First-principles data

| compound | space group | system | lab value | method | remark | result |
|---|---|---|---|---|---|---|
| Al$_{2}$CuMo | P4/mmm | (100) biaxial strain, ε = -1.2% | - | DFT-r2SCAN | - | volume 13.8 Å³/atom |
| C$_{18}$H$_{10}$Cl$_{2}$O$_{2}$S$_{2}$ | P$\bar{1}$ | under 1 GPa | C18H10Cl2O2S2 (P-1) at ambient pressure: volume 11.20 Å³/atom (130 K, diffraction) | HSE06+D3 | - | volume 10.7 Å³/atom |
| La4TiAsTe2 | P2/m | - | - | DFT-r2SCAN | - | net magnetic moment 0.70 μB/atom |
| BaGe$_{2}$Mn$_{2}$ | I4/mmm | (001) biaxial strain, ε = +2% | unstrained BaGe2Mn2 (I4/mmm): ordered moment 3.6 μB (for Mn, 2 K, neutron diffraction) | DFT-PBEsol | - | density of states within about 0.2 eV of the Fermi level 0.656 states/eV per atom; spin polarisation near the Fermi level -45.78 %; largest spin moment on one atom 2.252 μB; magnetocrystalline anisotropy (positive for an easy axis) 0.362 meV/atom; magnetocrystalline anisotropy per volume (positive for an easy axis) 2.841 MJ/m³; orbital moment of the most magnetic element 0.029 μB |
| Y3AlO6 | R3 | - | - | DFT-PBEsol | - | bulk modulus 153 GPa |
| CuMnSc$_{2}$Si$_{4}$ | Amm2 | - | - | MS-B86bl | - | calculated band gap 0.00 eV |
| BaS$_{6}$SnSr$_{4}$ | C2/m | - | - | DFT-PBEsol | - | calculated band gap 1.74 eV |
| As$_{3}$Ga$_{7}$N$_{3}$Sb | Imm2 | - | - | PET-MAD-S 1.6 (machine-learned potential) | - | volume 17.9 Å³/atom |
| AgBaGa$_{3}$ | I4mm | +2.25% [001]/[100] shear strain | - | AM05 | - | density of states within about 0.2 eV of the Fermi level 0.416 states/eV per atom |
| Al$_{5}$NbPt$_{2}$ | I4/mmm | - | - | revTPSS | - | calculated band gap 0.00 eV |
| indium bismuthide | P$\bar{6}$m2 | +1% [0001] uniaxial strain | unstrained InBi (P4/nmm): volume 29.88 Å³/atom (diffraction) | PET-OMAD-S (machine-learned potential) | doubtful: it relaxed to a cell whose proportions differ from the given one's by over 8% | volume 28.4 Å³/atom |
| Pb$_{2}$Rh$_{3}$S$_{2}$ | R$\bar{3}$m | (0001) biaxial strain, ε = +0.8% | - | rVV10+SOC | - | density of states within about 0.2 eV of the Fermi level 0.579 states/eV per atom |
| FePd4Co4 | C2/m | - | - | DFT-PBEsol | - | lowest optical phonon at the zone centre (negative if imaginary) 96.42 cm⁻¹ |
| ordered Si$_{0.5}$Sn$_{0.5}$ | I$\bar{4}$ | (001) in-plane biaxial strain of +1.6%, no out-of-plane cell relaxation | - | DFT (LDA) | doubtful | mean electron effective mass 0.12 m_e |
| Ag$_{2}$Cu$_{3}$Ru | P3m1 | - | - | DFT-PBEsol | - | density of states within about 0.2 eV of the Fermi level 0.638 states/eV per atom; largest spin moment on one atom 0.411 μB |
| ordered In$_{0.5}$Al$_{0.5}$As$_{0.75}$Sb$_{0.25}$ | R3m | - | - | PET-OMat-S (machine-learned potential) | without LO-TO splitting | highest zone-center phonon frequency 343 cm-1 |